{"formula": "monoclinic ClTeV", "sg": "C2/m", "xc": "r²SCAN+D3(BJ)", "polycrystalline shear modulus in the Voigt-Reuss-Hill approximation [GPa]": 23.19, "Hill-averaged Young's modulus [GPa]": 57.17, "Poisson's ratio (Voigt–Reuss–Hill average)": 0.233}
{"formula": "tetragonal Al4GaSb5", "sg": "I-4", "xc": "MACE-MPA-0 (machine-learned potential)", "enthalpy of formation [eV per atom]": -0.17}
{"formula": "tetragonal AgBaSr", "sg": "I4mm", "xc": "PET-MAD-S 1.6 (machine-learned potential)", "volume per atom [Å3/atom]": 40.4}
{"formula": "K3NaSe4O10", "sg": "Pm", "xc": "hybrid DFT (HSE06)", "theoretical minimum direct energy gap [eV]": 2.950}
{"formula": "tetragonal CSi3", "sg": "P-4m2", "xc": "DFT-PBEsol", "remark": "doubtful", "c-axis Drude plasma frequency [eV]": 1.714, "ρ_0 × λ (∥ c) [10⁻¹⁶ Ω m²]": 81.92}
{"formula": "tetragonal AlAuTe4Zn2", "sg": "I-42m", "xc": "DFT-PBEsol", "electron band mass [m_e]": 0.06}
{"formula": "tetragonal Na3O4U", "sg": "I4/mmm", "xc": "TPSSh", "highest spin magnetic moment among all atomic sites [Bohr magnetons]": 1.067}
{"formula": "monoclinic CdMgSeTe3Zn2", "sg": "Cm", "xc": "MGGAC", "theoretical E_g [eV]": 2.50}
{"formula": "Au2HgCl3I", "sg": "P1", "xc": "DD-r²SCANH", "theoretical E_g [eV]": 2.64}
{"formula": "rhombohedral CdHg3MgSe5", "sg": "R3m", "xc": "WC", "theoretical E_g [eV]": 0.00}
{"formula": "tetragonal FeGaMn2", "sg": "P4/mmm", "xc": "BEEF-vdW", "net magnetization [μB/atom]": 1.75, "measured": "FeGaMn2 (tetragonal Heusler (D0_22-type), I4/mmm): saturation moment per atom = 0.1775 μB (5 K, magnetometry)"}
{"formula": "trigonal Al2InN3", "sg": "P3m1", "xc": "r²SCAN+D4", "theoretical E_g [eV]": 1.40}
{"formula": "rhombohedral AgGaSe2", "sg": "R-3m", "xc": "PET-OMat-S (machine-learned potential)", "volume per atom [Å3/atom]": 25.0, "measured": "AgGaSe2 (I-42d): volume = 24.26 Å³/atom (diffraction)"}
{"formula": "tetragonal AlAuS4Sn", "sg": "I-4", "xc": "SevenNet-l3i5 (machine-learned potential)", "volume per atom [Å3/atom]": 24.4}
{"formula": "tetragonal Ca2P", "sg": "I41/amd", "xc": "optB88-vdW", "DOS near E_F (about ±0.2 eV) [states/eV per atom]": 0.937}
{"formula": "tetragonal Al2MgS4", "sg": "P-42m", "xc": "DD-RSH-CAM", "theoretical E_g [eV]": 4.90, "measured": "Al2MgS4 (Pnma): optical gap = 4.33 eV (at 13 K, by optical absorption, on a single crystal)"}
{"formula": "orthorhombic BaSi2", "sg": "Pnma", "case": "+1.6% biaxial strain in the (010) plane", "xc": "GW (G0W0 from r²SCAN)", "theoretical E_g [eV]": 1.51, "measured": "unstrained BaSi2 (orthorhombic BaSi2 type, Pnma): band gap = 1.3 eV (300 K, indirect)"}
{"formula": "SnO2", "sg": "C2/m", "xc": "r²SCAN+rVV10+SOC", "theoretical E_g [eV]": 2.46, "measured": "SnO2 (phase not stated): band gap = 3.5 eV (approximate value, undoped n-type)"}
{"formula": "TiGeO4", "sg": "I-4m2", "case": "+2.4% biaxial strain in the (001) plane", "xc": "PET-OMAD-S+D3(BJ) (machine-learned potential)", "volume per atom [Å3/atom]": 11.1}
{"formula": "monoclinic Al3Ga2InN6", "sg": "Cm", "case": "+3% isotropic strain within the (001) plane", "xc": "HSEsol", "theoretical minimum direct energy gap [eV]": 3.222}
{"formula": "tetragonal CaSe2Sn", "sg": "P4/mmm", "xc": "RPA@r²SCAN", "excess enthalpy over a mechanical mixture of Fm-3m SnSe and Fm-3m CaSe [meV/atom]": 4.246}
{"formula": "rhombohedral Nb5Ta2", "sg": "R-3m", "xc": "DFT (r2SCAN)", "crystallographic density D_x [g cm⁻³]": 10.88, "mean nearest-neighbor separation [angstrom]": 2.828, "cell parameter a [angstrom]": 4.684, "c [angstrom]": 19.92, "Ta-site bond length averaged over the 8 nearest neighbours [angstrom]": 2.866}
{"formula": "PtTa2S4Se2", "sg": "C2/m", "xc": "r²SCAN+D3(BJ)", "lowest zone-center optical phonon frequency (negative if imaginary) [cm⁻¹]": 59.93}
{"formula": "trigonal MgS2Zn", "sg": "P3m1", "case": "+3% [1-100] uniaxial strain", "xc": "RS-DDH", "theoretical minimum direct energy gap [eV]": 3.989}